Simulation summary

Within MACE-MPA-0 (machine-learned potential), Zn3Ge2 (P4/mbm) is found to have a lowest zone-center optical phonon frequency (negative if imaginary) of -45.78 cm^-1.

ordered PbTi₀.₅Hf₀.₅O₃ (P4/mmm) was studied in LDA, where its atomic volume equals 12.7 Å^3/atom.

Within PBEsol, 2H-carborundum (P6₃mc) (biaxial ε∥ = +2%, (0001) plane) is found to have an a of 3.139 Å, a lattice parameter c of 5.031 Å, a volumetric mass density of 3.102 g/cm³, an avg. NN distance rNN of 1.903 Å, a shortest Si–neighbor distance in the first coordination shell of 1.903 Å and a distance from Si to its farthest first-shell neighbor of 1.913 Å. In experiments on unstrained SiC (2H (wurtzite), P63mc), a = 3.08, c = 5.05 Å. In experiments on unstrained SiC (2H wurtzite, P63mc), the density is 3.2 g/cm³ (single crystal, X-ray density, X-ray diffraction).

Within PBEsol, ordered Sn₀.₂₅Si₀.₇₅O₂ (P2/m) (uniaxially strained by +1.5% along [001]) is found to have an electron band mass of 0.41 m0.

Within revTPSS, Ba2ScNbO6 (P4/mmm) (+1% uniaxial strain along [110]) (remark: doubtful) is found to have a directional harmonic mean hole mass ⟨1/mh*⟩⁻¹ of 1.587 m0.

Within r²SCAN, Cd5ZnS5Se (P2) (+1.5% uniaxial strain along [001]) is found to have an atomic volume of 25.0 Å^3/atom.

Within PBE, AlZnLi₂ (Fm3̄m) is found to have a bulk modulus B of 39 GPa.

cubic barium titanium oxide (uniaxially strained by -1% along [111]) was studied in PBE, where its atomic volume equals 13.0 Å^3/atom. As measured, unstrained BaTiO3 (Pm-3m) has a volume of 13.14 Å³/atom (298 K, diffraction).

InAl3N4 (P3m1) (-2.4% uniaxial strain along [0001]) was studied in PBEsol (remark: without LO-TO splitting), where its highest phonon wavenumber at q = 0 (without LO–TO splitting) equals 820 cm^-1.

Hf2ZrCN2 (C2) (-1.2% biaxial strain in the (001) plane) was studied in PBE, where its N(E) within ~0.4 eV of EF equals 0.262 states/eV per atom, its strain-induced change in total energy equals 5.790 meV atom⁻¹ and its average in-plane stress (tensile positive) equals -6.284 GPa.

Within LDA, Ga₄Na₉ (Cmcm) (at 2 GPa) (remark: doubtful) is found to have a N(E) within ~0.4 eV of EF of 0.384 states/eV per atom.

CuCsO (Cmcm) was studied in RPBE+D3, where its formation energy per atom equals -0.86 eV per atom.

ordered PbS₀.₂Se₀.₈ (R3m) was studied in PBEsol, where its atomic volume equals 35.7 Å^3/atom.

NbVAs₂Cl₂ (P2/m) (biaxial ε∥ = +3%, (010) plane) was studied in HSEsol, where its largest single-site spin moment (m_max) equals 2.320 μB.

Within HSE06@PBE, SnSSe (Cm) is found to have a computed smallest direct gap of 1.412 eV.

Within PBEsol, NaMoO2 (R-3m) (+1.5% biaxial strain in the (11-20) plane, other dimensions held) is found to have an avg. NN distance rNN of 2.174 Å, a shortest O–neighbor distance in the first coordination shell of 2.127 Å and a distance from O to its farthest first-shell neighbor of 2.334 Å.